Simulation summary

- Cr₂GeSe₆Si (R3), nanosheet, 2-layer slab: rVV10 average nearest-neighbor distance 2.411 Å, out-of-plane distance between the outermost atoms 9.809 Å, mean interlayer spacing ⟨d⟩ 6.522 Å
- S₃Se₂Zn₅ (R3m), (112̄0) face, film thickness 3.9 Å: PBE surface energy γ 0.3 J/m^2
- palladium tin germanide (Pd₂SnGe) (Pmn2₁), (1 0 0) face, film thickness 5.3 Å: LDA surface energy γ 1.3 J/m^2
- O₄SiSn (P4̄2₁m), (1 0 0) face, film thickness 9.1 Å: PBE electron affinity χ 5.5 eV
- As₄CaGaLiSr₃ (Cm): PBE density 4.144 g cm⁻³, average nearest-neighbor distance 2.740 Å, a-axis length 16.62 Å, b 4.361 Å, c 7.510 Å, interaxial angle β in the conventional cell 90.19 deg
- Pt₂Si (diplatinum silicide) (I4/mmm), (1 0 0) face, film thickness 9.9 Å: revPBE surface energy γ 1.5 J/m^2
- S₂Se₂VW (P3m1), N_S defect (next to 3 W), 1 in every 8 substituted: PET-OMat-S (machine-learned potential) (remark: doubtful: it includes the strain energy of another functional's geometry) substitution energy 1.7 eV
- intermetallic K₂Ga₃ (I4/mmm): PET-MAD-S 1.6 (machine-learned potential) enthalpy of formation -0.2 eV atom⁻¹
- lanthanum manganese silicide (LaMn₂Si₂) (I4/mmm), (1 0 1) face, film thickness 11.3 Å: PBE surface energy γ 1.7 J/m^2
- tantalum tungsten nitride (TaWN₂) (Imm2): PBE density of electronic states g(E) within roughly 0.4 eV on either side of the Fermi level 0.373 states/eV per atom
- magnesium zinc oxide (MgZnO₂) (P3m1): HSE06 calculated Eg^dir 3.398 eV; vs observed: MgZnO2 (alloy, P63mc): band gap = 4.5 eV (film)
- HfSeTe (P3m1): LDA (VWN) density of electronic states g(E) within roughly 0.2 eV on either side of the Fermi level 0.206 states/eV per atom, average electron speed at the Fermi level 3.572 10⁵ m/s
- AsGaInN (P3m1), (112̄0) face, film thickness 5.7 Å: PBE surface energy γ 0.6 J/m^2
- tetragonal barium titanium oxide, neutral V_Ba defect, 30-atom supercell, referenced to the pure elements: SevenNet-0 (machine-learned potential) defect formation enthalpy ΔHf 8.1 eV
- barium strontium fluoride (BaSrF₄) (R3̄m): HSE06@PBE calculated Eg^dir 8.615 eV
- tantalum titanium carbide (TaTiC₂) (P4/mmm), (1 1 0) face, film thickness 10.9 Å: PBE density of electronic states g(E) within roughly 0.2 eV on either side of the Fermi level 0.321 states/eV per atom